Computed values

KLuTe2 (space group R-3m) was studied in PBEsol, where its cell volume per atom equals 33 Å3/atom.

Cu3Pt (space group R-3m) was studied in r2SCAN, where its cell volume per atom equals 13 Å3/atom.

Na2TaBiO6 (space group R3) (+0.8% equibiaxial strain in (0001)) was studied in r2SCAN (remark: without LO-TO splitting), where its highest optical phonon frequency at Γ equals 822 cm-1.

Within optB88-vdW, ZrNbBi (space group I4/mmm) is found to have a density of states N(E) averaged over approximately EF ± 0.2 eV of 0.623 states/eV per atom.

MgHg2S3 (space group Cc) was studied in PET-OMat-S (machine-learned potential), where its formation energy per atom equals -0.5 eV per atom.

CuHf2Sb3 (space group P-4m2) was studied in OFR2, where its cell volume per atom equals 21 Å3/atom. In experiments on CuHf2Sb3 (P-4m2), the volume is 22.03 Å³/atom (diffraction).

Within r2SCAN, Ba2AuSi (space group R3m) is found to have a resistivity ρ at 300 K of 54 μΩ cm.

Within r2SCAN, GeSnO3 (space group R-3c) is found to have a cell volume per atom of 12 Å3/atom.

Ta2W3Mo2 (space group R-3m) was studied in r2SCAN, where its formation energy per atom equals -0.1 eV per atom.

Within HSE06, Zr3WSi2 (space group Fmm2) is found to have a Debye temperature (elastic) of 484.9 K.

NaZn2GaO4 (space group I-42m) was studied in r2SCAN, where its directionally averaged hole effective mass (harmonic mean) equals 0.799 mₑ and its highest Gamma-point phonon wavenumber of the calculated cell equals 652.8 cm-1.

Within vdW-DF-cx, LaAu2Si2 (space group I4/mmm) is found to have a formation energy per atom of -0.7 eV per atom.